Calculated properties

Calculations on Cs2H2Po (space group C2/c) with r2SCAN+rVV10 yield a me* (DOS) of 1.6 m0, a conduction-band effective DOS at 300 K of 5e+19 per cm³, a splitting between the lowest and second-lowest conduction bands of 0.28 eV, a mh of 3.0 m0, a density-of-states mass md* for holes of 10 m0 and an effective density of states in the valence band at 300 K of 8.2e+20 per cm³.
Calculations on Ni3Sc7 (space group P63mc) with DFT-r2SCAN yield an avg. Bader charge (Sc) of 1.11 e and an avg. Bader charge (Ni) of -2.58 e.
With r2SCAN+rVV10, we obtain for SbSe3Tl3 (space group P213) a modulus of rigidity of 10.5 GPa, an E-modulus of 27.5 GPa, a ν of 0.31, a crystallographic density Dx of 7.65 g cm⁻³, a K of 24.5 GPa and a universal anisotropy index A^U of 0.53.
Calculations on ordered Zr0.5Ti0.5Mn (space group P4/mmm) with r2SCAN+SOC yield a magnetocrystalline anisotropy constant of 0.55 MJ/m³, a magnetic anisotropy ΔE of 0.12 meV per magnetic atom, an anisotropy field of 2.0 T, a magnetic hardness parameter κ of 1.22, a theoretical maximum energy product of 93 kJ/m³ and a spin magnetisation of 0.68 T.
With DFT-r2SCAN, we obtain for Ir4Mg3Ti (space group P4/mmm) an ωp of 6.16 eV, a root mean square (RMS) electron velocity on the Fermi surface of 7.98 ×10⁵ m/s, a figure of merit ρ0λ of 10.9 ×10⁻¹⁶ Ω m², a min. plasma freq. of 6.10 eV, a maximum plasma frequency of 6.29 eV and a resistivity–mean free path product along the best axis of 10.8 ×10⁻¹⁶ Ω m².
Calculations on Cl6CuFr2In (space group Fm-3m) with r2SCAN+rVV10 yield an energy above the convex hull of 22 meV/atom, a crystallographic density Dx of 5.22 g cm⁻³ and a ΔEf with SOC of -1.680 eV/atom.
Calculations on FeInO5Sr2 (space group Cmc21) with DFT-HSE06 yield a calculated minimum direct band gap of 4.29 eV.
Calculations on CuNb3O8 (space group P21/c) with DFT-HSE06 yield a calculated minimum direct band gap of 1.86 eV and a calculated SOC-corrected band gap of 1.76 eV. Measurements on it find a smallest direct gap of 1.45 eV (powder, optical absorption edge) and a band gap of 1.3 eV (300 K).